Q: What does rVV10 give for CoB (Pnma) (+1.5% shear strain between [001] and [010])?
A: The near-Fermi-level density of states (DOS, window half-width ≈ 0.2 eV) is 0.262 states/eV per atom, the energy relative to the unstrained structure is 1.119 meV/atom and the stress in shear is 3.047 GPa.

Task: estimate the r2SCAN result for Al₄GeSiY₂Zn₂ (Amm2).
Answer: near-Fermi-level density of states (DOS, window half-width ≈ 0.2 eV) 0.452 states/eV per atom

Task: estimate the PBEsol result for CoTa₂W (Fm3̄m).
Answer: near-Fermi-level density of states (DOS, window half-width ≈ 0.2 eV) 0.714 states/eV per atom, average Fermi velocity 3.518 10⁵ m/s, spin polarisation of the electronic states near the Fermi level 33.05 %, arithmetic mean of the Voigt and Reuss shear moduli 99.21 GPa, Hill-averaged Young's modulus 261.6 GPa and elastic constant C11 369.6 GPa

Q: What does r2SCAN give for CdHfSc₄ (P4/mmm)?
A: The near-Fermi-level density of states (DOS, window half-width ≈ 0.2 eV) is 1.391 states/eV per atom, the orientationally averaged unscreened plasma frequency is 3.117 eV, the Drude ħω_p (ab-plane component) is 3.571 eV, the Drude plasma energy ħω_p along the c axis is 1.909 eV, the ρ_0λ averaged over transport directions is 13.27 10⁻¹⁶ Ω m² and the ρ_0λ within the basal plane is 10.26 10⁻¹⁶ Ω m².

Task: estimate the HSE06 result for Ag₄Pd₄Pt (I4/mmm) (+2% uniaxial deformation along [001], cell otherwise fixed).
Answer: near-Fermi-level density of states (DOS, window half-width ≈ 0.2 eV) 0.364 states/eV per atom, energy relative to the unstrained structure 3.405 meV/atom and uniaxial stress (tension positive) 3.164 GPa

Task: estimate the PBEsol result for HfNSTi (P3̄m1).
Answer: near-Fermi-level density of states (DOS, window half-width ≈ 0.2 eV) 0.397 states/eV per atom, arithmetic mean of the Voigt and Reuss shear moduli 114.6 GPa, Hill-averaged Young's modulus 287.1 GPa, elastic constant C11 315.0 GPa, elastic constant C12 109.8 GPa and elastic constant C13 140.2 GPa

Task: estimate the HSE06 result for NiPtV₆ (Pm3̄).
Answer: near-Fermi-level density of states (DOS, window half-width ≈ 0.2 eV) 0.901 states/eV per atom

Q: What does HSE06 give for AlPdTi (P6̄2m)?
A: The near-Fermi-level density of states (DOS, window half-width ≈ 0.2 eV) is 0.451 states/eV per atom.

Q: What does PBEsol give for Cu₃Ti (Pm3̄m) (at the lattice parameters of TiPd₃)?
A: The near-Fermi-level density of states (DOS, window half-width ≈ 0.2 eV) is 1.464 states/eV per atom, the average Fermi velocity is 2.361 10⁵ m/s, the spin polarisation of the electronic states near the Fermi level is 36.49 % and the largest on-site spin moment is 0.751 μ_B.

Task: estimate the PBEsol result for PtCoO2 (R-3m) (+1.5% shear strain between [1-100] and [11-20]).
Answer: near-Fermi-level density of states (DOS, window half-width ≈ 0.2 eV) 0.177 states/eV per atom, average Fermi velocity 6.194 10⁵ m/s, orientationally averaged unscreened plasma frequency 4.614 eV, ρ_0λ averaged over transport directions 20.81 10⁻¹⁶ Ω m², energy relative to the unstrained structure 0.715 meV/atom and stress in shear 1.558 GPa

Q: What does vdW-DF3-opt2 give for Cr2CP2 (C2/m) (on the lattice of V2CP2)?
A: The near-Fermi-level density of states (DOS, window half-width ≈ 0.2 eV) is 0.871 states/eV per atom.

Task: estimate the HSE06 result for HfMo₄Sc (F4̄3m) (at 2.5 GPa).
Answer: near-Fermi-level density of states (DOS, window half-width ≈ 0.2 eV) 0.583 states/eV per atom

Q: What does r2SCAN give for Au₄GaIn₂Sr₂Zn (C222)?
A: The near-Fermi-level density of states (DOS, window half-width ≈ 0.2 eV) is 0.442 states/eV per atom, the arithmetic mean of the Voigt and Reuss shear moduli is 12.91 GPa, the Hill-averaged Young's modulus is 36.51 GPa, the ν (Hill average) is 0.414, the longitudinal wave speed c_L in a polycrystal is 3.037 km s⁻¹ and the polycrystalline shear wave velocity is 1.166 km s⁻¹.

Q: What does HISS give for Pt (I4/mmm)?
A: The near-Fermi-level density of states (DOS, window half-width ≈ 0.2 eV) is 0.810 states/eV per atom and the average Fermi velocity is 8.733 10⁵ m/s.

Q: What does r2SCAN+D3(BJ) give for Cu₃Pt₂ (R3̄m) ((0001) biaxial strain, ε = -2.4%)?
A: The near-Fermi-level density of states (DOS, window half-width ≈ 0.2 eV) is 0.324 states/eV per atom, the energy relative to the unstrained structure is 20.51 meV/atom and the mean in-plane normal stress in the tension-positive convention is -11.37 GPa.

Q: What does LDA give for BiNi₅Te₂ (I4/mmm)?
A: The near-Fermi-level density of states (DOS, window half-width ≈ 0.2 eV) is 0.742 states/eV per atom.

Q: What does HSE06 give for HfLiNi (I4mm)?
A: The near-Fermi-level density of states (DOS, window half-width ≈ 0.2 eV) is 0.293 states/eV per atom and the average Fermi velocity is 5.772 10⁵ m/s.

Task: estimate the LDA result for Se (C2/m) (at 3 GPa).
Answer: near-Fermi-level density of states (DOS, window half-width ≈ 0.2 eV) 0.585 states/eV per atom and average Fermi velocity 6.293 10⁵ m/s

Task: estimate the HSE12s result for Au2Ag3 (R-3m).
Answer: near-Fermi-level density of states (DOS, window half-width ≈ 0.2 eV) 0.232 states/eV per atom

Q: What does HISS give for CrO₂Sn (P6₃/mmc) ((112̄0) biaxial strain, ε = -0.75%)?
A: The near-Fermi-level density of states (DOS, window half-width ≈ 0.2 eV) is 0.078 states/eV per atom, the spin polarisation of the electronic states near the Fermi level is 0.82 %, the largest on-site spin moment is 2.651 μ_B, the energy relative to the unstrained structure is 0.873 meV/atom and the mean in-plane normal stress in the tension-positive convention is -2.027 GPa.

Task: estimate the vdW-DF2 result for IrPdHf2 (Fm-3m).
Answer: near-Fermi-level density of states (DOS, window half-width ≈ 0.2 eV) 0.878 states/eV per atom, average Fermi velocity 4.351 10⁵ m/s, orientationally averaged unscreened plasma frequency 5.058 eV and ρ_0λ averaged over transport directions 9.117 10⁻¹⁶ Ω m²

Task: estimate the PBEsol result for V3Te (Pm-3n).
Answer: near-Fermi-level density of states (DOS, window half-width ≈ 0.2 eV) 0.658 states/eV per atom, arithmetic mean of the Voigt and Reuss shear moduli 109.1 GPa, Hill-averaged Young's modulus 275.8 GPa, elastic constant C11 365.0 GPa, elastic constant C12 110.2 GPa and elastic constant C44 98.31 GPa

Q: What does LDA give for MoSi₆TiZr (P2)?
A: The near-Fermi-level density of states (DOS, window half-width ≈ 0.2 eV) is 0.272 states/eV per atom.

Q: What does r2SCAN give for In₇Sn₂ (P3̄1m) (under biaxial strain of +1.6% in the (112̄0) plane, other dimensions fixed) (remark: doubtful)?
A: The near-Fermi-level density of states (DOS, window half-width ≈ 0.2 eV) is 0.442 states/eV per atom.

Task: estimate the r2SCAN+SOC result for BPt₂ (P6₃/mmc) (+2.25% shear deformation between [0001] and [112̄0]).
Answer: near-Fermi-level density of states (DOS, window half-width ≈ 0.2 eV) 0.546 states/eV per atom, energy relative to the unstrained structure -0.457 meV/atom and stress in shear -0.356 GPa

Q: What does r2SCAN+rVV10 give for LaNiSc₂ (P4/mmm)?
A: The near-Fermi-level density of states (DOS, window half-width ≈ 0.2 eV) is 1.041 states/eV per atom and the average Fermi velocity is 3.405 10⁵ m/s.

Q: What does r2SCAN give for Zr2TaNbGe2 (Immm) (+1.5% biaxial strain in the (001) plane)?
A: The near-Fermi-level density of states (DOS, window half-width ≈ 0.2 eV) is 0.464 states/eV per atom, the energy relative to the unstrained structure is 8.271 meV/atom and the mean in-plane normal stress in the tension-positive convention is 4.527 GPa.

Q: What does r2SCAN give for LiAgZnIn (F-43m) (on the lattice of PdAgZnIn)?
A: The near-Fermi-level density of states (DOS, window half-width ≈ 0.2 eV) is 0.234 states/eV per atom and the average Fermi velocity is 13.17 10⁵ m/s.

When ErMg2 (P63/mmc) is measured, the ordered moment is 7.6 μB (for Er, 3.7 K, neutron powder diffraction).
Q: What does HSE06 give for ErMg₂ (Fd3̄m)?
A: The near-Fermi-level density of states (DOS, window half-width ≈ 0.2 eV) is 0.737 states/eV per atom, the spin polarisation of the electronic states near the Fermi level is 33.27 % and the largest on-site spin moment is 3.188 μ_B.

Task: estimate the PBEsol result for CTa (Cmcm) (at the lattice parameters of TaB).
Answer: near-Fermi-level density of states (DOS, window half-width ≈ 0.2 eV) 0.499 states/eV per atom and average Fermi velocity 6.436 10⁵ m/s

Task: estimate the HSE06 result for GeSbSc (P4/nmm).
Answer: near-Fermi-level density of states (DOS, window half-width ≈ 0.2 eV) 0.492 states/eV per atom, arithmetic mean of the Voigt and Reuss shear moduli 58.95 GPa, Hill-averaged Young's modulus 143.1 GPa, elastic constant C11 157.9 GPa, elastic constant C12 48.20 GPa and elastic constant C13 45.89 GPa

Q: What does OFR2 give for NbRu₂Ti (P4/mmm) (+3.6% shear deformation between [100] and [001])?
A: The near-Fermi-level density of states (DOS, window half-width ≈ 0.2 eV) is 1.015 states/eV per atom, the average Fermi velocity is 3.175 10⁵ m/s, the energy relative to the unstrained structure is 5.374 meV/atom and the stress in shear is 3.149 GPa.